Computed values

crystal	symmetry	expt.	method	cell volume per atom [Å^3/atom]
C3 Nd2 Th1	P-3m1	-	r²SCAN	19.0
H1 Ni1 P1 Sc1	P3m1	-	r²SCAN	11.3
NiPd2Te2	Ibam	-	r²SCAN	18.7
Sm3SbO7	Amm2	-	r²SCAN	13.9
Sn(OH)2	Fdd2	-	r²SCAN+rVV10	11.9
Lu1 Na1 Sn1	F-43m	-	r²SCAN	30.6
Hg3 I2 Te2	C2	Hg3 I2 Te2 (C2/c): volume = 34.77 Å³/atom (diffraction)	r²SCAN	37.6
La1 Ru1	Pm-3m	-	r²SCAN+rVV10	22.0
As1 F1 Mg1 Sr1	P4/nmm	-	r²SCAN	20.8
In1 La1 O2	R-3m	-	r²SCAN	19.2